compound, space group, system, functional, result, experiment
MoN, P63/mmc, -, LDA, unit-cell edge length a 2.811 Å; unit-cell parameter c 11.20 Å; calculated density 9.534 g/cm³; mean NN distance 2.129 Å, MoN (hexagonal): density 9.18 g/cm³ (theoretical (full) density)
MgZn2O3, Cm, (001)-plane biaxial strain: -0.75%, LDA, unit-cell edge length a 11.54 Å; length of lattice vector b 3.194 Å; unit-cell parameter c 7.614 Å; calculated density 4.958 g/cm³; mean NN distance 1.941 Å; distance from magnesium to the closest atom in its first coordination shell 1.935 Å, -
Cd2Mn2SeTe3, P3m1, -, PBE, unit-cell edge length a 4.156 Å; unit-cell parameter c 13.67 Å; calculated density 6.465 g/cm³; mean NN distance 2.892 Å, -
Ge2SeTe, -, "sheet, +1% uniaxial strain in its plane, at right angles to a shortest lattice vector", r²SCAN+rVV10, unit-cell edge length a 4.018 Å; length of lattice vector b 4.395 Å; mean NN distance 2.613 Å; thickness t measured between outermost atomic centres 8.758 Å; distance from tellurium to the closest atom in its first coordination shell 2.763 Å; distance from Te to its farthest first-shell neighbor 3.492 Å, -
AlBN2, R3m, -, PBEsol, unit-cell edge length a 2.847 Å; unit-cell parameter c 14.01 Å; calculated density 3.333 g/cm³; mean NN distance 1.642 Å, -
RbK2VF7, P4/mbm, -, PBE+U, unit-cell edge length a 8.153 Å; unit-cell parameter c 5.751 Å, -
PbSb2O6, P-31m, at 3 GPa, PBE, unit-cell edge length a 5.356 Å; unit-cell parameter c 5.343 Å; calculated density 6.839 g/cm³; mean NN distance 2.076 Å; distance from oxygen to the closest atom in its first coordination shell 2.017 Å; distance from O to its farthest first-shell neighbor 2.017 Å, "PbSb2O6 (PbSb2O6 type, P-31m) at ambient pressure: a = 5.3, c = 5.37 Å"
Ba2Bi2O5, P21/c, +1.2% biaxial strain in the (001) plane, r2SCAN, unit-cell edge length a 7.505 Å; length of lattice vector b 7.634 Å; unit-cell parameter c 6.088 Å; calculated density 7.473 g/cm³; mean NN distance 2.222 Å; distance from bismuth to the closest atom in its first coordination shell 2.077 Å, "Ba2Bi2O5 (P21/c): a = 7.341, b = 7.579, c = 6.072 Å (synchrotron X-ray and neutron powder diffraction, on the paper's own axes)"
Cu3Mg2CdSb4, P-42m, at 6 GPa, PBEsol, unit-cell edge length a 5.806 Å; unit-cell parameter c 6.552 Å; calculated density 6.306 g/cm³; mean NN distance 2.602 Å; distance from antimony to the closest atom in its first coordination shell 2.509 Å; distance from Sb to its farthest first-shell neighbor 2.819 Å, -
CdAl2SnO6, P-3m1, -, r²SCAN+D3(BJ), unit-cell edge length a 3.155 Å; unit-cell parameter c 13.37 Å; calculated density 5.491 g/cm³; mean NN distance 1.905 Å, -
NaNbO2S, P4/mmm, external pressure of 5 GPa, PBEsol, unit-cell edge length a 3.879 Å; unit-cell parameter c 4.891 Å; calculated density 4.061 g/cm³; mean NN distance 2.201 Å; distance from sodium to the closest atom in its first coordination shell 2.743 Å; distance from Na to its farthest first-shell neighbor 2.743 Å, -
Ba2ZrSnO6, P4/mmm, -, PBE, unit-cell edge length a 4.224 Å; unit-cell parameter c 8.377 Å; calculated density 6.452 g/cm³; mean NN distance 2.270 Å, -
wurtzite AlAs, -, (0001)-plane biaxial strain: +2%, PBE, unit-cell edge length a 4.125 Å; unit-cell parameter c 6.590 Å; calculated density 3.485 g/cm³; mean NN distance 2.494 Å; distance from arsenic to the closest atom in its first coordination shell 2.494 Å; distance from As to its farthest first-shell neighbor 2.512 Å, "unstrained AlAs (zincblende, F-43m): density 3.74 g/cm³ (300 K)"
TiPbCSn, P3m1, external pressure of 1 GPa, PBEsol, unit-cell edge length a 3.389 Å; unit-cell parameter c 16.20 Å; calculated density 7.951 g/cm³; mean NN distance 2.386 Å; distance from tin to the closest atom in its first coordination shell 2.113 Å; distance from Sn to its farthest first-shell neighbor 2.130 Å, -
Ta3AlC2, P63/mmc, -1% biaxial strain in the (0001) plane, PBE, unit-cell edge length a 3.070 Å; unit-cell parameter c 19.41 Å; calculated density 12.45 g/cm³; mean NN distance 2.303 Å; distance from tantalum to the closest atom in its first coordination shell 2.185 Å; distance from Ta to its farthest first-shell neighbor 2.213 Å, "unstrained Ta3AlC2 (P63/mmc): a = 3.09, c = 19.135 Å (293 K, diffraction), density 12.2 g/cm³ (theoretical density from lattice parameters)"
Ti8Al4CN3, P-3m1, -, r2SCAN, unit-cell edge length a 3.001 Å; unit-cell parameter c 27.26 Å; calculated density 4.256 g/cm³; mean NN distance 2.271 Å; distance from carbon to the closest atom in its first coordination shell 2.089 Å; distance from C to its farthest first-shell neighbor 2.089 Å, -
HoGd2Cu4Ga4, C2/m, -, PBE+U, "unit-cell edge length a 15.53 Å; length of lattice vector b 4.320 Å; unit-cell parameter c 6.634 Å; ∠(a, c) of the conventional cell 113.1 °", -
V3Al, Pm-3n, nonmagnetic calculation, PBE, unit-cell edge length a 4.804 Å; calculated density 5.386 g/cm³; mean NN distance 2.473 Å, "V3Al (A15, Pm-3n): a = 4.85 Å"
PdCo3GeSi3, R3, -, PBE, unit-cell edge length a 6.449 Å; unit-cell parameter c 8.087 Å; calculated density 7.528 g/cm³; mean NN distance 2.358 Å; distance from palladium to the closest atom in its first coordination shell 2.448 Å; distance from Pd to its farthest first-shell neighbor 2.858 Å, -
Sr3ReH7, P63/mmc, uniaxial [0001] strain of +1.5%, PBEsol, unit-cell edge length a 5.409 Å; unit-cell parameter c 13.09 Å; calculated density 4.567 g/cm³; mean NN distance 2.044 Å; distance from hydrogen to the closest atom in its first coordination shell 1.794 Å; distance from H to its farthest first-shell neighbor 2.438 Å, -
TiNbSi4, F222, -, PBEsol, unit-cell edge length a 4.783 Å; length of lattice vector b 8.256 Å; unit-cell parameter c 8.567 Å; calculated density 4.970 g/cm³; mean NN distance 2.533 Å; distance from niobium to the closest atom in its first coordination shell 2.572 Å, -
Ge2BiSbTe5, Cm, -, PBEsol, "unit-cell edge length a 13.44 Å; length of lattice vector b 6.041 Å; unit-cell parameter c 9.470 Å; calculated density 6.748 g/cm³; mean NN distance 2.852 Å; ∠(a, c) of the conventional cell 134.5 °", -
Zr5C3Si2, R-3m, external pressure of 6 GPa, LDA, unit-cell edge length a 3.245 Å; unit-cell parameter c 47.67 Å; calculated density 6.284 g/cm³; mean NN distance 2.356 Å; distance from carbon to the closest atom in its first coordination shell 2.228 Å; distance from C to its farthest first-shell neighbor 2.321 Å, -
InGa2N3, I-4m2, (001)-plane biaxial strain: +2%, PBEsol, unit-cell edge length a 3.348 Å; unit-cell parameter c 13.74 Å; calculated density 6.387 g/cm³; mean NN distance 2.002 Å; distance from nitrogen to the closest atom in its first coordination shell 1.974 Å; distance from N to its farthest first-shell neighbor 2.141 Å, -
Ir2GeSi2, I4/mmm, -, PBEsol, unit-cell edge length a 4.076 Å; unit-cell parameter c 9.511 Å; calculated density 10.79 g/cm³; mean NN distance 2.499 Å; distance from germanium to the closest atom in its first coordination shell 3.107 Å; distance from Ge to its farthest first-shell neighbor 3.132 Å, -
MgSiO3, Pbcn, -1.5% biaxial strain in the (010) plane, LDA, unit-cell edge length a 9.071 Å; length of lattice vector b 8.751 Å; unit-cell parameter c 5.202 Å; calculated density 3.230 g/cm³; mean NN distance 1.689 Å; distance from magnesium to the closest atom in its first coordination shell 1.981 Å, "MgSiO3 (Pbcn): a = 9.257, b = 8.739, c = 5.319 Å (298 K, diffraction, on the paper's own axes); unstrained MgSiO3 (protoenstatite, Pbcn): density 3.101 g/cm³ (X-ray density)"
γ-MgH2, Pbcn, +1% biaxial strain in the (001) plane, PBE, unit-cell edge length a 4.541 Å; length of lattice vector b 5.486 Å; unit-cell parameter c 4.893 Å; calculated density 1.434 g/cm³; mean NN distance 1.924 Å; distance from magnesium to the closest atom in its first coordination shell 1.924 Å, "MgH2 (Pbcn): a = 4.521, b = 5.438, c = 4.934 Å (295 K, powder diffraction, on the paper's own axes); unstrained MgH2 (tetragonal, P42/mnm): density 1.45 g/cm³ (298 K)"
SrCaRu2O6, P4/mmm, -, PBEsol, unit-cell edge length a 3.890 Å; unit-cell parameter c 7.775 Å; calculated density 6.011 g/cm³; mean NN distance 2.099 Å; distance from oxygen to the closest atom in its first coordination shell 1.929 Å; distance from O to its farthest first-shell neighbor 1.958 Å, -
6H-SiC, P63mc, +3% uniaxial strain along [0001], PBEsol, unit-cell edge length a 3.076 Å; unit-cell parameter c 15.60 Å; calculated density 3.124 g/cm³; mean NN distance 1.896 Å; distance from carbon to the closest atom in its first coordination shell 1.895 Å; distance from C to its farthest first-shell neighbor 1.942 Å, "unstrained SiC (wurtzite, 6-layer polytype, P63mc): a = 3.08 Å (listed c/a implies six-layer (6H) cell); unstrained SiC (α (6H), P63mc): density 3.2 g/cm³"
Li5VO4F, Cm, -, PBE+U, "unit-cell edge length a 9.409 Å; length of lattice vector b 4.000 Å; unit-cell parameter c 5.792 Å; ∠(a, c) of the conventional cell 108.2 °", -
WTaSe3Te, P3m1, (0001)-plane biaxial strain: -2.4%, rev-vdW-DF2, unit-cell edge length a 3.351 Å; unit-cell parameter c 13.33 Å; calculated density 9.342 g/cm³; mean NN distance 2.595 Å; distance from selenium to the closest atom in its first coordination shell 2.546 Å; distance from Se to its farthest first-shell neighbor 2.589 Å, -
CdSnO2, P4mm, -, r²SCAN+D3(BJ), unit-cell edge length a 3.886 Å; unit-cell parameter c 4.420 Å; calculated density 6.545 g/cm³; mean NN distance 2.185 Å; distance from tin to the closest atom in its first coordination shell 2.169 Å; distance from Sn to its farthest first-shell neighbor 2.169 Å, -